First-principles data

Na$_{2}$PbHfF$_{8}$ (I$\bar{4}$) by r²SCAN => fraction of lead s states at the valence band edge 33 %
PdCs2I5Br (Fmm2, No. 42) by r2SCAN+rVV10 => formation energy from the elements -0.97 eV/atom
Ni$_{6}$Pa$_{2}$O$_{11}$ (I4/mmm) by r2SCAN+U => highest magnetic moment on any atom 1.66 μB, J$_{s}$ 0.00 T, energy by which FM order is favored over the best competing order -81 meV per magnetic atom
HfZr$_{5}$ (Pmmm) by r²SCAN => volumetric mass density 7.68 g/cm3, formation energy with respect to competing phases 0 meV/atom, cohesive energy 5.82 eV/atom, density of states at the Fermi level 0.75 per eV per atom
boron carbide (B$_{4}$C) (Cm) by r2SCAN+rVV10 => mean atomic volume 7.2 A^3/atom
Zr$_{3}$Ni$_{4}$Ge$_{4}$ (Immm) by r²SCAN => volumetric mass density 8.06 g/cm3, formation energy with respect to competing phases -11 meV/atom, cohesive energy 5.41 eV/atom, density of states at the Fermi level 0.28 per eV per atom
phosphine (PH$_{3}$) (R3m) by HSE06 => calculated direct band gap 5.24 eV
magnesium hydroxychloride (Mg(OH)Cl) (P6$_{3}$mc) by PBE => magnetic moment 0.00 μB per atom
MgNiSiO4 (Imma) by r2SCAN+U => formation energy from the elements -2.59 eV/atom
LuFeCo (Imma), transition: Curie by r2SCAN linear response => θ$_{CW}$ (linear response) 1630 K, width of the magnon spectrum calculated by linear response 959 meV, spin wave stiffness coefficient calculated by the linear-response method 819 meV Å²
MnNi$_{2}$Cu (P4/mmm) by PBE => formation energy from the elements -0.05 eV/atom
lead hafnate (PbHfO$_{3}$) (R3c) by HSE06 => mean atomic volume 14.4 A^3/atom; vs experiment: PbHfO3 (Pbam): volume 14.10 Å³/atom (100 K, diffraction)
HfTi$_{2}$N$_{3}$Br$_{3}$ (Pmmn), gap: HSE06, wavelength: 589, thickness: 500 by PBE with independent particles and HSE06's gap, where absorption reaches 1 per μm => E(α = 1 μm⁻¹) 1.47 eV
TmAsS (Pnma) by r²SCAN => volumetric mass density 7.67 g/cm3, formation energy with respect to competing phases -33 meV/atom, density of states at the Fermi level 0.01 per eV per atom
Cs$_{2}$BaCl$_{4}$ (I$\bar{4}$2d) by PBE => calculated band-gap energy 4.96 eV
C2H2Cl2 (P21/c) by rev-vdW-DF2 => formation energy from the elements -0.08 eV/atom
AcPaO4 (R-3m) by r²SCAN => calculated band-gap energy 3.55 eV
Ba$_{3}$Ru$_{4}$As$_{4}$ (I$\bar{4}$3m) by PBE => magnetic moment 0.00 μB per atom
KHgF$_{3}$ (P4/mmm) by r²SCAN => calculated band-gap energy 2.14 eV
lanthanum nickel borocarbide (LaNi$_{2}$B$_{2}$C) (I4/mmm) by PBE => mean atomic volume 11.8 A^3/atom
Li$_{3}$TaS$_{4}$ (Pmn2$_{1}$) by r²SCAN => shear modulus 9 GPa, Young's modulus (Y) 23 GPa
CdClF (P213) by BEEF-vdW => formation energy from the elements -1.75 eV/atom
SrIn$_{2}$Po$_{4}$ (Cccm) by HSE06 => calculated band-gap energy 0.98 eV
T-lanthanum cuprate (I4/mmm) by r2SCAN+rVV10 => formation energy from the elements -2.91 eV/atom
NaHg$_{2}$TiF$_{6}$ (C2) by r2SCAN+U => magnetic moment 0.00 μB per atom
B$_{3}$AsS$_{2}$ (R3m) by r²SCAN => volumetric mass density 3.33 g/cm3, formation energy with respect to competing phases 120 meV/atom, cohesive energy 4.80 eV/atom
AgTcCl$_{6}$ (Pc) by r2SCAN+rVV10 => mean atomic volume 23.0 A^3/atom
NaTlF$_{4}$ (Cmmm) by HSE06 => magnetic moment 0.00 μB per atom
BaCuB$_{2}$O$_{5}$ (C2) by PBE => highest magnetic moment on any atom 0.60 μB, J$_{s}$ 0.00 T, energy by which FM order is favored over the best competing order -1 meV per magnetic atom
BaTe$_{2}$O$_{7}$ (P2/c) by r²SCAN => shear modulus 34 GPa, Young's modulus (Y) 86 GPa
NaPbAsTe$_{3}$ (Cm) by r2SCAN+rVV10 => volumetric mass density 6.18 g/cm3, formation energy with respect to competing phases 41 meV/atom, cohesive energy 2.89 eV/atom
KCaCuF6 (R-3m) by r²SCAN => highest magnetic moment on any atom 1.24 μB, J$_{s}$ 0.00 T, energy by which FM order is favored over the best competing order -4 meV per magnetic atom